DFT results

formula, space group, system, measured, functional, remark, result
Cr2Ru3Ga, P4/mmm, -, -, PBEsol, -, B0 246 GPa
TiAu4, I4/m, -3% uniaxial strain along [110], -, PBEsol, "doubtful: the average over energy may be far from the value at the Fermi level itself, and can even change the other way", DOS near EF (about ±0.2 eV) 0.665 states/eV per atom
Hf2Zr2Se7Te, Cm, -, -, rVV10, -, computed band-gap energy 0.00 eV
CdMgO5Zn3, P1, -2.4% uniaxial strain along [010], -, PBEsol, -, energy difference ΔE with respect to the unstrained lattice 2.154 meV per atom; applied uniaxial stress (σ > 0 for tension) -2.077 GPa
Ni7W, P-6m2, -1.5% uniaxial strain along [1-100], -, r2SCAN, -, mean transverse strain ε_trans 0.487 %
GeMgN2, R-3m, +0.5% uniaxial strain along [1-100], -, PET-OMat-S+D3(BJ) (machine-learned potential), -, energy difference ΔE with respect to the unstrained lattice 0.282 meV per atom; applied uniaxial stress (σ > 0 for tension) 1.922 GPa
CrFe2Si3, Cmmm, -, -, PET-OMat-S (machine-learned potential), -, B0 145 GPa
Ag2PbSiO4, I-4, at 4 GPa, -, HSE06, -, V/N 14.0 Å3/atom
PtS4Sn, Pma2, -, -, r2SCAN, -, V/N 22.1 Å3/atom
AgF4La, P4/mmm, -, -, RPA@r2SCAN, doubtful: it includes the strain energy of another functional's geometry, formation energy from the elements -3.21 eV atom⁻¹
AsCo3O8, R-3m, -, -, PBEsol+DMFT, -, largest persistent d-electron local moment in the paramagnet 0.674 μ_B; largest instantaneous d-shell magnetic moment 1.442 μ_B; quasiparticle mass enhancement 2.250
Au2CuTe4Zr, I-42m, -, -, vdW-DF2, doubtful: it includes the strain energy of another functional's geometry, formation energy from the elements -0.06 eV atom⁻¹
C10H10Br6IN2P, C2/m, -, -, PET-MAD-S 1.6+D3(BJ) (machine-learned potential), -, V/N 16.0 Å3/atom
CoF6Ga, R-3, -, -, CHGNet 0.3.0 (machine-learned potential), -, V/N 12.4 Å3/atom
FeCuO3, R-3, -, -, HSE06, doubtful, "computed direct gap Eg,dir 0.569 eV; highest spin magnetic moment among all atomic sites 3.701 μ_B"
TiTa4W5, P4/mmm, -, -, EAM (force field), without LO-TO splitting, highest phonon wavenumber at q = 0 (without LO–TO splitting) 249 cm-1
C14H14N4O6, P-1, at 1.5 GPa, "C14H14N4O6 (P-1): a = 3.671, b = 7.603, c = 12.478 Å (single crystal, 100 K, single-crystal X-ray diffraction, on the paper's own axes)", r2SCAN+D3(BJ), -, lattice constant a 3.485 Å; lattice parameter b 7.312 Å; lattice parameter c 12.25 Å; crystal density 1.801 g/cm³; mean nearest-neighbour distance 1.133 Å; minimum first-shell coordination distance d_min of H 1.017 Å
Cu4Sn2Sr, I4/mcm, -, -, r2SCAN, -, V/N 18.5 Å3/atom
Co2FeSn, P4/mmm, -, -, PBEsol, -, DOS near EF (about ±0.2 eV) 0.924 states/eV per atom; Fermi velocity averaged over the Fermi surface 2.416 10⁵ m/s; spin polarisation near the Fermi level -57.01 %; highest spin magnetic moment among all atomic sites 2.779 μ_B
BiMn2Pd12Sb, I4/mmm, spins ferromagnetic, -, r2SCAN, -, V/N 15.8 Å3/atom
YSc2Si4, Immm, -, -, PBEsol, -, DOS near EF (about ±0.2 eV) 0.327 states/eV per atom; G_VRH 67.91 GPa; VRH Young's modulus 167.8 GPa; ν (Hill average) 0.235; aggregate compressional wave velocity VP 7.137 km/s; polycrystalline shear wave velocity 4.199 km/s
FeB, Pnma, no spin, "FeB (Pnma): a = 5.501, b = 2.948, c = 4.06 Å (powder X-ray diffraction, on the paper's own axes), density 6.75 g/cm³", PBEsol, -, lattice constant a 5.125 Å; lattice parameter b 3.086 Å; lattice parameter c 3.860 Å; crystal density 7.251 g/cm³; mean nearest-neighbour distance 1.958 Å
Ge6Se5, C2/m, -, -, r2SCAN, -, crystal density 5.526 g/cm³; mean nearest-neighbour distance 2.639 Å; lattice constant a 6.550 Å; lattice parameter b 12.39 Å; lattice parameter c 6.679 Å; β angle of the conventional unit cell 112.9 degrees
C24H22N2O4, P-1, -, -, LDA, -, electron effective mass 2.42 m_0
NaAuTeSe2, C2/c, -, -, HSE06, -, "computed direct gap Eg,dir 1.506 eV; hole effective mass mh* harmonically averaged over directions 0.461 m_0"
BFe6N2, P-31m, at 15 GPa, -, HSE06, -, total magnetic moment per atom 1.76 μB per atom
CdHgZn2S4, Pm, on the lattice of CdHgZn2Se4, -, CAM-B3LYP, -, "computed direct gap Eg,dir 4.185 eV"
Mn7Pb, Fm-3m, -, -, LDA, -, DOS near EF (about ±0.2 eV) 1.291 states/eV per atom; spin polarisation near the Fermi level -53.72 %; highest spin magnetic moment among all atomic sites 3.551 μ_B
Hf2O8TiV, Pmm2, "+1.6% uniaxial strain along [010], other dimensions held", -, r2SCAN, -, total magnetic moment per atom 0.08 μB per atom
Ga13C2, R-3m, -, -, r2SCAN, -, V/N 19.4 Å3/atom
C6HfTa6V2, Immm, -1.2% biaxial strain in the (010) plane, -, PET-OMAD-S (machine-learned potential), -, V/N 12.2 Å3/atom
CoIr6Ru, P4/mmm, at 10 GPa, -, r2SCAN, -, DOS near EF (about ±0.2 eV) 1.045 states/eV per atom